Calculations on TiIrPdCu intermetallic [F-43m] with DFT (PBEsol) yield a ΔHf of -0.48 eV atom⁻¹. With HSE06 hybrid DFT, we obtain for In4AsPSb2 [I-4] (under uniaxial strain of +1% in the [001] direction) a volume per atom of 30.9 Å³ per atom. With DFT-LDA, we obtain for HgInBr [F-43m] a CBM effective mass of 0.40 m_0. Calculations on AgAu2SF2 [Immm] with DFT (PBEsol) yield a calculated density of 9.436 g/cc, a mean nearest-neighbour distance of 2.287 Å, an average distance between Ag and its 2 nearest neighbours of 2.401 Å and an average distance between Au and its 2 nearest neighbours of 2.231 Å. With HISS+SOC, we obtain for the cesium silver arsenide Cs2AgAs [Cmcm] (ε_biax = +3% in the (001) plane) a computed Eg^dir of 1.820 eV. With optPBE-vdW, we obtain for V5Fe [Cmmm] a computed band-gap energy of 0.00 eV. Calculations on ScSbCo2O6 [R3] with SCAN+rVV10 (remark: not the ground state) yield a net magnetic moment μ of 0.60 μ_B/atom. Calculations on the cesium rubidium potassium hydride CsRb2KH4 [P4/mmm] (ε_biax = -4.5% in the (001) plane) with PBEsol+D3(BJ) yield a volume per atom of 22.7 Å³ per atom. Calculations on Cd3Zn3S2Te4 [Cm] with PET-OMAD-S (machine-learned potential) yield a bulk modulus K of 49 GPa. Calculations on Ba2TcH7 [Cm] with r2SCAN meta-GGA yield a directional harmonic mean hole mass ⟨1/mh*⟩⁻¹ of 4.287 m_0, a shear modulus (VRH average) of 13.44 GPa, an aggregate Young's modulus Y (VRH) of 36.09 GPa, a Poisson's ratio (Voigt–Reuss–Hill average) of 0.342 and a polycrystalline longitudinal sound velocity of 3.566 km/s. With HSE06 hybrid DFT, we obtain for MoSiGe [P3212] a unit cell dimension a of 4.674 Å, a length of lattice vector c of 6.653 Å, a calculated density of 7.785 g/cc, a mean nearest-neighbour distance of 2.590 Å, a minimum first-shell distance around Si of 2.590 Å and a longest Si bond length in the first coordination shell of 2.710 Å. Calculations on the lithium hafnium platinum oxide Li4HfPtO6 [C2] with r2SCAN meta-GGA (remark: doubtful) yield a directional harmonic mean hole mass ⟨1/mh*⟩⁻¹ of 2.557 m_0. Calculations on Zr2NiAl intermetallic [Pmm2] with r2SCAN meta-GGA yield a density of states within about 0.2 eV of the Fermi energy of 0.910 states/eV per atom and an average Fermi velocity of 2.127 10⁵ m/s. With PET-OMat-S (machine-learned potential), we obtain for the zirconium molybdenum tungsten silicide Zr3MoW2Si3 [Amm2] a lowest optical phonon frequency at Γ (imaginary shown as negative) of 118.0 1/cm. With PET-OMat-S (machine-learned potential), we obtain for ZrPt intermetallic [Pmma] (remark: without LO-TO splitting) a highest optical phonon frequency at Γ of 191 1/cm. Calculations on Ge2CN4 [Aea2] with DFT (PBEsol) yield a lowest optical phonon frequency at Γ (imaginary shown as negative) of 62.34 1/cm, a mean clamped-ion dielectric constant of 3.931 and an orientationally averaged refractive index in the long-wavelength limit of 1.983. Calculations on the magnesium gold phosphide MgAuP [P4/nmm] with DFT (PBEsol) yield a volume per atom of 17.6 Å³ per atom. With PET-OMAD-S (machine-learned potential), we obtain for InGaPAs [Pmm2] a bulk modulus K of 64 GPa. With LDA+U+SOC, we obtain for the cesium gadolinium sulfide CsGdS2 [P63/mmc] a maximum atom-resolved spin moment of 6.829 μB and a largest magnitude of the atomic orbital moment μL of 0.014 μB. With DFT (PBEsol), we obtain for Sr6S5Se [C2/m] (ε_biax = +0.75% in the (001) plane) a computed Eg^dir of 2.672 eV. With DFT (PBEsol), we obtain for AgYAl4 intermetallic [Immm] a bulk modulus K of 71 GPa. With PET-MAD-S 1.6+D3(BJ) (machine-learned potential), we obtain for BeZn5SSe5 [Pm] a volume per atom of 20.9 Å³ per atom. With DFT (PBEsol), we obtain for the cesium barium phosphide CsBaP [P4/nmm] a bulk modulus K of 20 GPa. Calculations on the beryllium telluride BeTe [F-43m] (under uniaxial strain of +0.5% in the [001] direction) with DFT (PBEsol) yield an energy difference ΔE with respect to the unstrained lattice of 0.126 meV atom⁻¹ and a uniaxial stress (tension positive) of 0.385 GPa. With HSE06 hybrid DFT, we obtain for Zn5Se3STe [Cm] (ε_biax = +1% in the (001) plane) a computed Eg^dir of 2.019 eV. With r²SCAN+D4, we obtain for KRbSrZn2Se4 [Cm] (remark: doubtful: it includes the strain energy of another functional's geometry) a ΔHf of -1.37 eV atom⁻¹. With HSE06 hybrid DFT, we obtain for the aluminum gallium nitride Al3GaN4 [P-4m2] a computed band-gap energy of 4.47 eV. As measured, Al0.75Ga0.25N (alloy, wurtzite, P63mc) has a band gap of 5.25 eV (film, 300 K, deep-UV photoluminescence). Calculations on the platinum aluminum silicide PtAlSi [F-43m] with RPA@r²SCAN yield a ΔHf of -0.72 eV atom⁻¹. With PET-OMat-S (machine-learned potential), we obtain for BeCdGe2As4 [I-4] (under uniaxial strain of -1% in the [001] direction) (remark: without LO-TO splitting) a highest optical phonon frequency at Γ of 467 1/cm. Calculations on ZrGe4SiN8 [R3m] with DFT (PBEsol) yield a volume per atom of 10.4 Å³ per atom. Calculations on BeZn4Se3Te2 [Imm2] (under uniaxial strain of -1.5% in the [010] direction) with DFT (PBEsol) (remark: without LO-TO splitting) yield a highest optical phonon frequency at Γ of 488 1/cm. With PET-OMAD-S (machine-learned potential), we obtain for Na2Ag2SeTe [P-6m2] an elastic tensor component C44 of 9.68 GPa, a Poisson's ratio (Voigt–Reuss–Hill average) of 0.324, a polycrystalline longitudinal sound velocity of 3.078 km/s, a polycrystalline shear wave velocity of 1.572 km/s and a Debye temperature from elastic wave velocities of 183.1 K.